{"compound": "rock-salt SrS", "space_group": "Fm-3m", "system": "+0.5% uniaxial strain along [001]", "method": "optB86b-vdW", "calculated smallest direct gap [eV]": 2.889, "lab value": "unstrained SrS (NaCl structure, Fm-3m): smallest direct gap = 4.83 eV (2 K, at X)"}
{"compound": "rock-salt BaTe", "space_group": "Fm-3m", "method": "GW (G₀W₀@PBEsol)", "calculated smallest direct gap [eV]": 3.011}
{"compound": "fluorite CdF2", "system": "+2.25% equibiaxial strain in (001), other strain components zero", "method": "HSE", "calculated smallest direct gap [eV]": 5.638, "lab value": "unstrained CdF2 (Fm-3m): smallest direct gap = 8.7 eV"}
{"compound": "zinc blende ZnO", "system": "uniaxially strained by -2.4% along [110]", "method": "GGA-PBE", "calculated smallest direct gap [eV]": 0.573, "lab value": "unstrained ZnO (zinc blende, F-43m): band gap = 3.27 eV"}
{"compound": "AlBP2", "space_group": "P-4m2", "system": "-2.25% biaxial strain in the (110) plane", "method": "GGA-PBEsol", "calculated smallest direct gap [eV]": 0.346}
{"compound": "cubic CdS", "space_group": "No. 216", "system": "at a pressure of 4 GPa", "method": "GGA-PBEsol", "calculated smallest direct gap [eV]": 1.126, "lab value": "CdS (cubic, F-43m) at ambient pressure: band gap = 2.5 eV (direct)"}
{"compound": "CaAs2O6", "space_group": "No. 162", "system": "cell parameters taken from CaSb2O6", "method": "HSE06@PBE", "calculated smallest direct gap [eV]": 3.187}
{"compound": "AlBN2", "space_group": "R3m", "system": "+1.6% biaxial strain in the (0001) plane", "method": "GW (G₀W₀@PBE)", "calculated smallest direct gap [eV]": 5.524}